- ordered HgSn0.5Si0.5P2 in I-4: N12 hole mass (harmonic mean over directions) 0.207 m_e
- InGaAlBSb4 in I-4: SOGGA (remark: doubtful: it includes the strain energy of another functional's geometry) formation energy 0.14 eV/atom
- NbO2F in Cc: HSE06+D3(BJ) (remark: without LO-TO splitting) highest zone-center phonon 1038 cm-1
- ordered Ga0.2Al0.8As0.2Sb0.8 in R3m, (0001)-plane biaxial strain: -3%: GGA-PBEsol strain normal to the (0001) plane 1.740 %
- SrCaRh2Zn in Imm2: PET-OMat-S (machine-learned potential) shear modulus (Hill average) 24.49 GPa, Young's modulus (Hill average) 65.37 GPa, Poisson's ratio (Hill average) 0.335, longitudinal speed of sound in a polycrystal 4.038 km/s, transverse speed of sound in a polycrystal 2.013 km/s, elastic Debye temperature 240.3 K
- N in P4_2/mnm: B1WC calculated smallest direct gap 9.050 eV [expt.: N2 (Pa-3): optical gap 8.5 eV (film, 6 K, VUV absorption)]
- ScPt2In in P4/mmm: GGA-PBEsol bulk modulus 159 GPa
- In2GaAsSb2 in Cm: TASK density of states within about 0.2 eV of the Fermi level 0.345 states/eV per atom